In experiments on unstrained MgGeO3 (C2/c), the volume is 10.88 Å³/atom (293 K, diffraction).
Task: estimate the r2SCAN result for post-perovskite magnesium metagermanate in Cmcm, No. 63 (-1% biaxial strain parallel to (100)).
Answer: V/N 8.9 Å³/atom

Q: What does LDA give for ordered W1.5Mo1.5Ni in P4mm, No. 99 ([001], [110] shear strain component = +3%)?
A: The density of states N(E) averaged over approximately E_F ± 0.2 eV is 0.820 states/eV per atom.

Q: What does PBEsol give for YLuFe2CGe2 in Cm?
A: The density of states N(E) averaged over approximately E_F ± 0.2 eV is 0.522 states/eV per atom.

Q: What does r2SCAN give for Ca2Au2Ga3Al in Cm (+3.6% uniaxial strain along [100], other dimensions held)?
A: The mean nearest-neighbour (NN) spacing is 2.746 angstrom, the shortest Al nearest-neighbour distance is 2.632 angstrom and the longest Al–X distance (X = first-shell neighbor) is 2.951 angstrom.

Q: What does HSE06 give for TiAu4 in I4/m, No. 87 (remark: doubtful: the average over energy may be far from the value at the Fermi level itself, and can even change the other way)?
A: The density of states N(E) averaged over approximately E_F ± 0.2 eV is 0.337 states/eV per atom.

Q: What does r2SCAN give for Zr4TiC2Se in P-6m2?
A: The density of states N(E) averaged over approximately E_F ± 0.2 eV is 0.443 states/eV per atom, the G_Hill is 92.02 GPa, the modulus of elasticity (Hill average) is 224.8 GPa, the second-order elastic constant C11 is 268.7 GPa, the second-order elastic constant C12 is 73.93 GPa and the second-order elastic constant C13 is 71.84 GPa.

Q: What does optB86b-vdW give for Sc2InS in R3m, No. 160?
A: The calculated bandgap is 0.00 eV.

Q: What does BEEF-vdW give for LiSc2BiO6 in R3, No. 146 (-2.25% biaxial strain parallel to (0001), zero out-of-plane strain)?
A: The hole effective mass (harmonic mean over directions) is 1.918 m0, the energy relative to the unstrained structure is 12.72 meV per atom and the average in-plane stress (σ_xx + σ_yy)/2 (tensile > 0) is -7.231 GPa.

Q: What does r2SCAN give for MgCoZn2O6 in R3, No. 146 (at p = 5 GPa)?
A: The density of states N(E) averaged over approximately E_F ± 0.2 eV is 0.333 states/eV per atom, the spin polarization near E_F is -99.81 % and the max. atomic spin moment m_s is 1.080 μ_B.

Q: What does PET-OMat-S (machine-learned potential) give for Ti4MoRh3 in P4/mmm (remark: without LO-TO splitting)?
A: The highest-frequency Γ mode without LO–TO splitting is 298 1/cm.

Q: What does PBEsol give for lithium uranate in I4/mmm, No. 139?
A: The calculated bandgap is 2.09 eV.

As measured, unstrained Pu2Co (hP9, P-62m) has a = 7.91 Å. As measured, unstrained Pu2Co (Fe2P type, P-62m) has a density of 14 g/cm³ (X-ray).
Task: estimate the PBEsol result for Pu2Co in P-62m (+3.6% biaxial strain in the (0001) plane).
Answer: lattice parameter a 7.181 angstrom, unit cell dimension c 3.896 angstrom, volumetric mass density 15.66 g/cc, mean nearest-neighbour (NN) spacing 2.761 angstrom, shortest Pu nearest-neighbour distance 2.673 angstrom and longest Pu–X distance (X = first-shell neighbor) 3.766 angstrom

Q: What does PBEsol give for HfAu4Ag in C2/m?
A: The average of the 10 shortest interatomic distances from the Ag site is 2.880 angstrom.

Q: What does HSE06+D3(BJ) give for hafnium ditelluride in P63mc, No. 186 (-0.8% biaxial strain parallel to (0001))?
A: The calculated bandgap is 0.00 eV.

Task: estimate the PET-OMat-S (machine-learned potential) result for Co4PtCu in P-6, No. 174.
Answer: bulk modulus B 188 GPa

Q: What does HSE06 give for ordered CdSe0.25S0.25Te0.5 in Aem2, No. 39?
A: The m_e* is 0.11 m0.

Task: estimate the r2SCAN result for chromium monosulfide in P63/mmc, No. 194 (-1.2% biaxial strain parallel to (0001)).
Answer: net spin moment 0.00 μ_B/atom

Task: estimate the HSE06 result for Fe5Co4Si3 in Imm2, No. 44.
Answer: calculated bandgap 0.00 eV

Q: What does r2SCAN give for LiS8 in Cm, No. 8 (at p = 1.5 GPa)?
A: The lattice parameter a is 10.13 angstrom, the b lattice parameter is 7.563 angstrom, the unit cell dimension c is 6.122 angstrom, the volumetric mass density is 2.342 g/cc and the mean nearest-neighbour (NN) spacing is 1.957 angstrom.

Q: What does r2SCAN+D3(BJ) give for CuAu-I ordered InGaAs2 in P-4m2?
A: The onset energy of strong light absorption (abs. coeff. 10/μm) is 1.841 eV, the R at 589 nm is 39.78 %, the refractive index at a wavelength of 589 nm is 4.157, the absorption index k at 589 nm is 1.008, the refractive index at a wavelength of 193 nm is 1.223 and the absorption index k at 193 nm is 2.569.

Task: estimate the PBEsol result for K5AgO2Se in P4/mmm, No. 123 (uniaxially strained by +1% along [001]).
Answer: V/N 27.9 Å³/atom

Q: What does PBEsol give for Cr2TaMoC4 in P2/m, No. 10?
A: The V/N is 9.5 Å³/atom.

Q: What does PBEsol give for ordered Al2Se2Te0.5S0.5 in Pmm2, No. 25 (-1.5% biaxial strain parallel to (100))?
A: The calculated minimum direct band gap is 2.227 eV.

Q: What does EAM (force field) give for Fe3CoPd4 in C2/m, No. 12?
A: The G_Hill is 56.82 GPa, the modulus of elasticity (Hill average) is 154.3 GPa, the Poisson's ratio ν_H in the Hill approximation is 0.358, the polycrystalline longitudinal sound velocity is 5.026 km s⁻¹, the speed of sound (shear waves, polycrystal) is 2.363 km s⁻¹ and the Debye temperature (elastic) is 334.2 K.